Compound; Symmetry; System; Functional; Calculated Eg [eV]; expt.
B₄PAsSb₂; R3m, #160; -; optB88-vdW; 0.6; -
Mo7Cu; P4/mmm; -; HSE06; 0.0; -
Ge₂Sc; Fmmm, #69; -; HISS; 0.0; Ge2Sc (ZrSi2 type): band gap 0 eV (a metal, no gap)
Na₃ClF₂; P3̄m1, #164; -; SOGGA11; 5.3; -
ilmenite LiNbO₃; -; -; HSE06; 5.5; LiNbO3 (R3c): band gap 4.09 eV (UV absorption edge)
Zn₂Ga₂O₅; R3m, #160; -; r2SCAN; 1.7; -
Y₆PdPtAg₄; I4/mmm, #139; -; WC; 0.0; -
MgPd₅Te; P4/mmm, #123; -; M06-SX; 0.0; -
Pb₂SnSSe₂; P3̄m1, #164; (101̄0) in-plane biaxial strain of +2%; WC; 0.0; -
KRbTl₂O₂; Cm, #8; (010) in-plane biaxial strain of -0.8%; HSE06; 1.9; -
LaZnPO; R-3m; -3% uniaxial strain along [11-20]; HSE06; 1.8; "unstrained LaZnPO (phase not stated): optical gap 1.7 eV (direct allowed; weak absorption tail below 3 eV, assigned with bulk data and calculations, optical absorption)"
CdZn₄S₃Te₂; R3m, #160; (112̄0) in-plane biaxial strain of +1.5%; HSE06; 1.1; -